DFT results

monoclinic In2AlGaAs4 (space group Pm) by HSE → calculated smallest direct gap 0.770 eV
ThGa2 (space group I41/amd), +1.6% biaxial strain in the (001) plane, other dimensions held by r²SCAN → energy relative to the unstrained cell 8.072 meV/atom, mean in-plane stress, positive in tension 3.508 GPa
rhombohedral Cd2F3Cl (space group R3m), under an applied pressure of 2 GPa by GGA-PBE → volume 16.2 Å³ per atom
hexagonal Li6CoBi2 (space group P-62m) by PET-OMat-S (machine-learned potential) (remark: without LO-TO splitting) → highest zone-center phonon 385 cm⁻¹
hexagonal InAlN2 (space group P-6m2) by r²SCAN → hole mass (harmonic mean over directions) 0.601 m_e
orthorhombic TiGeO4 (space group Cmmm) by GGA-PBE (remark: doubtful: it includes the strain energy of another functional's geometry) → formation energy -2.27 eV per atom
cubic HfTa3C4 (space group Pm-3m) by AM05 → bulk modulus 328 GPa
D023 HfAl3 (space group I4/mmm), +3% biaxial strain in the (110) plane by GGA-PBE → density of states within about 0.2 eV of the Fermi level 0.279 states/eV per atom, energy relative to the unstrained cell 22.99 meV/atom, mean in-plane stress, positive in tension 6.678 GPa
orthorhombic Se (selenium) (space group Pmma), (001) plane strained biaxially by +1.5% by PBE+D3(BJ) (remark: doubtful: it relaxed to a cell whose proportions differ from the given one's by over 8%; without LO-TO splitting) → highest zone-center phonon 173 cm⁻¹; vs measured: unstrained Se (chain-structured selenium, P3121): highest zone-centre phonon 236 cm⁻¹ (powder, Raman spectroscopy)
tetragonal Ba2VRuO6 (space group P4/mmm), [100], [001] shear strain component = +2.4% by GGA-PBE → mean distance to the nearest neighbour 2.127 Å, shortest distance from O to its first shell of neighbours 1.872 Å, longest distance from O to its first shell of neighbours 2.065 Å
orthorhombic K2NaGaP2 (space group Ibam) by GGA-PBEsol → electron effective mass 0.16 electron masses
trigonal HfSiCSn (space group P3m1) by PET-OMat-S (machine-learned potential) → lowest optical phonon at the zone centre (negative if imaginary) 60.68 cm⁻¹
trigonal LaTiO3 (lanthanum titanium trioxide) (space group P-3m1), under an applied pressure of 10 GPa by GGA-PBE → volume 12.4 Å³ per atom; vs measured: LaTiO3 (Pm-3m) at ambient pressure: volume 12.05 Å³/atom (diffraction)
orthorhombic NiSi (nickel monosilicide) (space group Pmmn), (100) plane strained biaxially by +2.4% by DFT-LDA → density of states within about 0.2 eV of the Fermi level 0.262 states/eV per atom, mean Fermi velocity 5.652 10⁵ m/s, energy relative to the unstrained cell 7.661 meV/atom, mean in-plane stress, positive in tension 4.981 GPa
Sn3S2Te (space group P-3m1) by DFT-LDA → lowest optical phonon at the zone centre (negative if imaginary) -49.71 cm⁻¹
Pt4GeV (space group P-6m2), -1.2% biaxial strain in the (0001) plane by LAK → spin polarisation near the Fermi level 48.29 %, largest spin moment on one atom 1.488 μB
orthorhombic LaPt2GeGa (space group Pmm2) by PET-MAD-S 1.6 (machine-learned potential) → formation energy -1.06 eV per atom
zinc-blende GaN (space group F-43m), -2.4% biaxial strain in the (001) plane by HSE06@PBE → calculated smallest direct gap 3.123 eV; vs measured: unstrained GaN (zincblende, F-43m): band gap 3.3 eV (low temperature)
rhombohedral KNa4LiSb2 (space group R-3m) by GGA-PBEsol → volume 29.5 Å³ per atom
CdHgSe2 (space group P3m1), -2.4% uniaxial strain along [1-100] by optB88-vdW → energy relative to the unstrained cell 1.660 meV/atom, uniaxial stress, positive in tension -0.712 GPa
ZrO2 (space group P42/nmc), +1.5% uniaxial strain along [001] by HSE06@PBE → calculated band gap 6.14 eV; vs measured: unstrained ZrO2 (tetragonal, P42/nmc): band gap 5.8 eV
RbAlO2 (space group Pna21), -3% biaxial strain in the (001) plane by HSE06@PBE → calculated smallest direct gap 5.602 eV
rock-salt tin monophosphide (space group Fm-3m), +4.5% axial strain in the [001] direction by GGA-PBEsol → density of states within about 0.2 eV of the Fermi level 0.339 states/eV per atom, mean Fermi velocity 12.88 10⁵ m/s, energy relative to the unstrained cell 18.25 meV/atom, uniaxial stress, positive in tension 5.946 GPa
monoclinic LaZrC4 (space group C2/m) by GGA-PBE → formation energy -0.14 eV per atom
monoclinic SnGeSi10 (space group Cm) by GGA-PBE → volume 21.8 Å³ per atom
CuGaO2 (space group Cmc21), -0.8% uniaxial strain along [001] by rev-vdW-DF2 → longest distance from Ga to its first shell of neighbours 1.996 Å, mean transverse strain 0.214 %
SnGeSe4 (space group P-3m1) by rev-vdW-DF2 → volume 24.4 Å³ per atom
AgCuSe (space group Cmcm), +5.4% shear strain between [001] and [100] by GGA-PBEsol (remark: without LO-TO splitting) → highest zone-center phonon 231 cm⁻¹
orthorhombic Ba2SrTi3O9 (space group Cmmm), under an applied pressure of 20 GPa by WC → calculated band gap 1.95 eV
orthorhombic FeMoAs2 (space group Pmn2_1) by GGA-PBE → longest distance from Mo to its first shell of neighbours 2.622 Å
monoclinic WMoS2Se2 (space group Pm) by HSE06@PBE → calculated smallest direct gap 1.589 eV; vs measured: WMoS2Se2 (alloy, P63/mmc): optical gap 1.74 eV (nanostructure, UV-Vis absorbance)
trigonal Ir3CoAl6 (space group P3m1) by PET-OMat-S (machine-learned potential) (remark: without LO-TO splitting) → highest zone-center phonon 399 cm⁻¹